Calculated properties

LiCr₃O₆ (P2) by PBE+U → V/N 11.2 Å³ per atom
Mn₃Zn₂Ga (P4/mmm) by PET-OMat-S (machine-learned potential) → V/N 13.6 Å³ per atom
BAlSbAs (Cm) by DFT-PBEsol → V/N 20.5 Å³ per atom
Ga₂AlPAs₂ (Imm2), -0.5% (001) biaxial strain by RPBE → V/N 23.3 Å³ per atom
Ge₂C₃ (R3̄m), pressurized to 4.5 GPa by GFN1-xTB (tight binding) → V/N 10.9 Å³ per atom
ZrO₂ (P4₂/nmc), ε_[110] = +0.75%, uniaxial by rigid-ion Morse (force field) (remark: doubtful) → V/N 11.1 Å³ per atom; vs measured: unstrained ZrO2 (P42/nmc): volume 11.13 Å³/atom (diffraction)
NaLaSn₂O₆ (Fm3̄m), pressurized to 2.5 GPa by DFT-PBE → V/N 13.3 Å³ per atom
NaCsSe (P4/nmm) by WC → V/N 35.8 Å³ per atom; vs measured: volume 33.56 Å³/atom (diffraction)
CaGe2 (P-3m1) by DFT-PBEsol → V/N 22.5 Å³ per atom
Mg₂Cd₂ZnHgTe₆ (P1), C2 ordered phase, 75% dissimilar pairs by PET-OMAD-S (machine-learned potential) → V/N 32.9 Å³ per atom
Hg₂SeTe (P3m1) by MACE-MPA-0 (machine-learned potential) → V/N 34.1 Å³ per atom
TaNb4As5 (C2/m) by MACE-MPA-0 (machine-learned potential) → V/N 18.2 Å³ per atom
SnHfO₃ (R3̄), +1.5% (0001) biaxial strain by DFT (LDA) → V/N 15.9 Å³ per atom
La₂MnCoSi₂ (P4̄m2), -1% (001) biaxial strain by DFT-PBE → V/N 20.3 Å³ per atom
CaCuP (P6₃/mmc), +0.5% (0001) biaxial strain by SevenNet-0 (machine-learned potential) → V/N 18.7 Å³ per atom
InGaTe₂ (I222), -1% (010) biaxial strain by PET-OMat-S (machine-learned potential) → V/N 31.0 Å³ per atom
Zn₄S₂SeTe (P3m1), P3m1 ordered phase, 20% dissimilar pairs by PET-OMat-S (machine-learned potential) → V/N 23.3 Å³ per atom
WMo₃N₂ (P4̄m2), P4̄m2 ordered phase, 33% dissimilar pairs by DFT-r2SCAN → V/N 12.0 Å³ per atom
cubic SrTiO3 (Pm-3m), -3% uniaxial strain along [111] by rigid-ion Morse (force field) → V/N 11.9 Å³ per atom; vs measured: unstrained SrTiO3 (Pm-3m): volume 11.91 Å³/atom (diffraction)
LiCu₂ (P6/mmm) by PBE+D3(BJ) → V/N 12.1 Å³ per atom
In₂PAs (R3m) by GFN1-xTB (tight binding) → V/N 27.2 Å³ per atom
PtCu₂ (C2/m), +2% (001) biaxial strain by DFT (LDA) → V/N 12.6 Å³ per atom
zinc-blende TiC (F4̄3m) by CHGNet 0.3.0 (machine-learned potential) → V/N 13.0 Å³ per atom; vs measured: TiC (Fm-3m): volume 10.13 Å³/atom (diffraction)
SnSi₃ (Pmma) by DFT-PBEsol → V/N 22.9 Å³ per atom